[r2SCAN+rVV10] GaLa3Br3 in Pm-3m, no. 221: rigidity modulus = 27 GPa, Young's modulus (Y) = 67 GPa
[r²SCAN] ZrPdAs in Pmmn: mean atomic volume = 17 Å³/atom [experimental value: volume 16.72 Å³/atom (diffraction)]
[r²SCAN] Nb5Si4 in P41212, no. 92, (101) surface: specific surface energy = 1.9 J/m^2
[r²SCAN] Zn4B6O13 in I-43m, no. 217, (110) surface: specific surface energy = 1.3 J/m^2
[r²SCAN] CoFeB in Ima2, no. 46: mass per unit volume = 7.85 g cm⁻³, energy relative to the most stable decomposition products = 22 meV per atom, energy of cohesion = 5.43 eV per atom, DOS at E_F = 0.49 per eV per atom
[r²SCAN] TiCu2 in Cmcm, (001) surface (remark: on (001), N next to Ti, H to Cu and Ti): ΔE‡_diss(NH3*, r²SCAN) = 1.02 eV, E_FS(NH3 dissociation, adjacent fragments, r²SCAN) = -1.40 eV, E_TS(NH3 dissociation, r²SCAN) = -0.31 eV
[r²SCAN] YNa5O4 in Immm, no. 71: magnetic moment per atom = 0.0 μ_B/atom
[r²SCAN] CoErSi2 in Cmcm, no. 63: mass per unit volume = 7.45 g cm⁻³, energy relative to the most stable decomposition products = 2 meV per atom, DOS at E_F = 0.43 per eV per atom
[r2SCAN+rVV10] V2ZrSe4 in C2/m, no. 12: formation energy per atom = -1.2 eV per atom
[revTPSS] Rh4Si5 in P21/m: magnetic moment per atom = 0.0 μ_B/atom
[r2SCAN+rVV10] SnGa3Ba in I4mm, no. 107: surface energy for the energetically favored orientation and termination = 0.47 J/m^2, electron work function for the energetically most favorable surface orientation and termination = 3.72 eV
[r²SCAN] Pt2Ca3P3 in Cmcm, no. 63, (170) surface: specific surface energy = 0.9 J/m^2
[r2SCANh] Ba7TiTa16O48 in P-31m: calculated band gap E_g = 2.8 eV
[r2SCAN+rVV10] Zr3MgN4 in I4/mmm, no. 139, (100) surface: work function = 2.1 eV
[r²SCAN] Fe2Ca11N10 in Cm, no. 8: compression modulus = 59 GPa
[r²SCAN] NiRhAs in P4/nmm: mean atomic volume = 13 Å³/atom [experimental value: volume 12.93 Å³/atom (diffraction)]
[r2SCAN+rVV10] Sc4SeS4 in Cm, no. 8: compression modulus = 78 GPa
[HSE06+MBD-FI (on r2SCAN+rVV10's structures)] CrSiSe3 in R-3, no. 148, scheme: MBD-FI, parts: layers: interlayer binding energy (HSE06+MBD-FI) = 15.6 meV/Å²
[r2SCAN with the RPA's correction] Al4Co in Cmmm, no. 65, neutral Co vacancy: RPA-corrected cobalt vacancy formation energy = 1.97 eV
[r²SCAN] CdHg in R-3m, no. 166: mean atomic volume = 23 Å³/atom
[r²SCAN] η-Ni3Ti: formation energy per atom = -0.5 eV per atom [experimental value: formation enthalpy -169 kJ/mol (by direct synthesis calorimetry)]
[HISS] InBe2CuS4 in I-42m, no. 121: calculated HISS band gap = 3.44 eV, calculated excess of the smallest direct bandgap over the fundamental bandgap at the HISS level = 0.00 eV
[r²SCAN] Ag2HgGeSe4 in I-42m, (103) surface: specific surface energy = 0.3 J/m^2
[r²SCAN] double perovskite CaBa2TeO6: mean atomic volume = 15 Å³/atom
[RPBE] Cd2Li7 in P-3m1, no. 164, (20-23) surface (remark: on (20−23), with the saddle 1.48 eV below the gas): dissociative adsorption barrier of gas-phase CO2 (RPBE) = 0.00 eV
[r²SCAN] InMg7Ag24F48 in P-1, no. 2 (remark: the magnetic order is undecided): highest magnetic moment on any atom = 0.54 μ_B, magnetisation μ_0M = 0.08 T, abs((N_↑ − N_↓)/(N_↑ + N_↓)) at E_F = 100 %, min(E_non-FM) − E_FM = 1 meV per magnetic atom
[r2SCAN+U (on a learned potential's structures, which DFT didn't relax again where its forces were small, with any size correction from that potential's own relaxations)] CoBaO2 in P3121, no. 152: migration barrier E_m for 3D O diffusion by the vacancy mechanism = 0.90 eV
[r2SCAN+U] Ir8Cu8Sr15SbO48 in P1, no. 1: compression modulus = 133 GPa
[r²SCAN] CrPd8 in I4/mmm: mean atomic volume = 15 Å³/atom
[HSE06+D3] GeSb4Te6S in P-3m1, no. 164: calculated band gap E_g = 0.2 eV
[DFT-LDA] Sc4HfN4 in R-3m: formation energy per atom = -2.1 eV per atom
[r2SCANh] AuSi31 in Cm, no. 8: calculated band gap E_g = 0.0 eV